## Sr2HfZrO6 (P4/mmm)
PBEsol results
calculated smallest direct gap: 3.691 eV

## Y2LuScO6 (P-6m2)
HSE06 results
calculated smallest direct gap: 4.984 eV

## TiC3O8 (Cmmm)
HSE06 results
calculated smallest direct gap: 2.298 eV

## tetrachlorostannane (P2/c), +2.4% (001) biaxial strain
PBE+D3(BJ) results
calculated smallest direct gap: 2.346 eV

## CdGe2I6 (P-3m1), +0.75% shear strain between [11-20] and [1-100]
r²SCAN+rVV10 results
calculated smallest direct gap: 2.333 eV

## rock-salt lanthanum monoarsenide
BLYP results
remark: doubtful: the gap is so narrow that the bands may be crossed or inverted
calculated smallest direct gap: 0.359 eV

## tetragonal silver monoiodide, +3% (001) biaxial strain
r²SCAN0 results
calculated smallest direct gap: 3.227 eV
lab value: unstrained AgI (wurtzite, P63mc): band gap 2.8 eV (300 K)

## NbNO (I41md)
PBE0@PBE results
calculated smallest direct gap: 3.470 eV
lab value: NbNO (P21/c): band gap 2.1 eV (film)

## Na5LiS6 (Amm2), -2.25% biaxial (001) strain at constant perpendicular cell length
PBE results
calculated smallest direct gap: 1.642 eV

## ScIn2GaN4 (Cm), at 7.5 GPa
HSE06 results
calculated smallest direct gap: 2.323 eV

## sodium metatantalate (P4/mbm), under an applied pressure of 8 GPa
LDA results
calculated smallest direct gap: 2.750 eV
lab value: NaTaO3 (perovskite, Pnma) at ambient pressure: band gap 3.96 eV

## c-boron nitride, -1.6% (001) biaxial strain
HSEsol results
calculated smallest direct gap: 10.49 eV
lab value: BN (hexagonal (h-BN), P63/mmc): smallest direct gap 6.45 eV (film, doped, 300 K, photocurrent excitation spectroscopy)

## HfSiO4 (P321)
PBE0 results
calculated smallest direct gap: 6.966 eV

## ScGe2TaO6 (Pmm2)
HSE06 results
calculated smallest direct gap: 3.218 eV

## TaNbO5 (Pm), -2% uniaxial strain along [001]
HSEsol results
calculated smallest direct gap: 4.221 eV

## GeSiO4 (P2_1), +1.6% (001) biaxial strain
revPBE+D3(BJ) results
calculated smallest direct gap: 4.261 eV

## SnGeO4 (Cmmm), +0.75% shear strain between [100] and [001]
RPBE results
calculated smallest direct gap: 0.478 eV

## zinc-blende CdS (F-43m), +3% uniaxial strain along [001]
PBEsol results
calculated smallest direct gap: 0.951 eV
lab value: unstrained CdS (β, zincblende, F-43m): band gap 2.5 eV

## Sc2Ge2Te5 (P-3m1), -1.6% (10-10) biaxial strain
rev-vdW-DF2 results
calculated smallest direct gap: 0.605 eV

## cubic SrTiO3 (Pm-3m), +2% biaxial strain in the (001) plane
GW (G₀W₀@LDA) results
calculated smallest direct gap: 3.627 eV
lab value: unstrained SrTiO3 (cubic perovskite, Pm-3m): smallest direct gap 3.75 eV

## HgMg2S3 (P6_3mc)
PBE results
calculated smallest direct gap: 1.110 eV

## beta-gallium mononitride
HSE06@PBE results
calculated smallest direct gap: 3.025 eV
lab value: band gap 3.3 eV (zincblende, 0 K)

## CdZnMo2O8 (P2), -0.8% (100) biaxial strain
PBE results
calculated smallest direct gap: 2.331 eV

## hafnium titanate (P-4m2)
GW (G₀W₀@PBE) results
calculated smallest direct gap: 4.058 eV

## B2NP (P-6m2)
HSE06 results
calculated smallest direct gap: 0.765 eV

## HfSnSi2O8 (I-4m2)
PBE results
calculated smallest direct gap: 2.623 eV

## BaCaTi2O6 (P4mm), -1.5% (001) biaxial strain
HSEsol results
calculated smallest direct gap: 3.984 eV

## InSc2AlN4 (P-4m2), +0.75% (001) biaxial strain
r²SCAN0 results
calculated smallest direct gap: 3.966 eV

## CuSbOS (R3m)
PBE results
calculated smallest direct gap: 1.402 eV

## cubic Ba2BiTaO6 (Fm-3m), +1.5% uniaxial strain along [001]
LDA results
calculated smallest direct gap: 2.533 eV
lab value: Ba2BiTaO6 (R-3): band gap 3.2 eV (film, 40 nm, optical absorption)

## GeSnSe4, nanosheet, same cell size and shape as HfSnSe4
PBEsol results
remark: doubtful: the gap is so narrow that the bands may be crossed or inverted
calculated smallest direct gap: 0.502 eV

## YInGaN3 (C2/m), under an applied pressure of 3 GPa
HSE06@PBE results
calculated smallest direct gap: 1.972 eV